First-principles data

PBE predicts that Zr$_{4}$C$_{3}$N [No. 166] (+1.6% biaxial strain in the (10-10) plane) has a strain normal to the (10-10) plane of -0.790 %.
PBEsol gives Na2TaNbO6 [R3] an energy of formation of -2.67 eV per atom.
LDA (VWN) predicts that PtTe2 [P-3m1] has a density of states within about 0.2 eV of the Fermi level of 0.424 states/eV per atom and a mean Fermi velocity of 6.021 10⁵ m/s.
r2SCAN predicts that NiSi [Pmmn] (-3% uniaxial strain along [001]) has a density of states within about 0.2 eV of the Fermi level of 0.252 states/eV per atom, a mean Fermi velocity of 6.146 10⁵ m/s, an energy relative to the unstrained cell of 13.30 meV/atom and a uniaxial stress, positive in tension of -12.93 GPa.
HSE03 predicts that a sheet of Sb2Se3 has an electron affinity of 4.41 eV.
As measured, Al3GaN4 (alloy, P63mc) has a band gap of 5.2 eV (film, doped, 295 K, photoluminescence). LDA gives Al3GaN4 [P3m1] (+1.5% shear strain between [1-100] and [0001]) a calculated smallest direct gap of 3.146 eV.
SevenNet-l3i5 (machine-learned potential) gives spinel ZnIn$_{2}$O$_{4}$ a shear modulus (Hill average) of 57.01 GPa, a Young's modulus (Hill average) of 150.7 GPa, an elastic constant C11 of 200.7 GPa, an elastic constant C12 of 111.0 GPa, an elastic constant C44 of 66.95 GPa and a Poisson's ratio (Hill average) of 0.322.
LDA gives SnAsBr [No. 156] a volume of 26.4 Å³ per atom.
LDA predicts that HfZrNi$_{2}$Si$_{4}$ [No. 6] has a density of states within about 0.2 eV of the Fermi level of 0.273 states/eV per atom.
r2SCAN predicts that CaF$_{2}$ [No. 123] (remark: doubtful: it includes the strain energy of another functional's geometry) has an energy relative to the fluorite structure of 249.6 meV/atom.
PBE+D3(BJ) gives Ga4TeSe2S [P3m1] a volume of 25.1 Å³ per atom.
PBEsol gives ordered Hf$_{0.25}$Ti$_{0.75}$O$_{2}$ [No. 21] a lattice constant a of 5.398 Å, a lattice constant b of 9.840 Å, a lattice constant c of 5.403 Å, a density of 5.208 g/cm³ and a mean distance to the nearest neighbour of 1.937 Å.
PBE gives In$_{2}$PtBi$_{2}$ [No. 15] (+3.6% biaxial strain in the (001) plane, other dimensions held) a mean distance to the nearest neighbour of 2.906 Å, a shortest distance from Bi to its first shell of neighbours of 2.964 Å and a longest distance from Bi to its first shell of neighbours of 2.993 Å.
PBE+U predicts that NaMn$_{5}$F$_{12}$ [No. 65] has a volume of 13.6 Å³ per atom.
GW (G₀W₀@PBE) gives BAlN2 [P3m1] a calculated band gap of 5.35 eV.
PBE predicts that GaAl$_{2}$N$_{3}$ [No. 156] (-1% biaxial strain in the (0001) plane) has a strain normal to the (0001) plane of 0.498 %.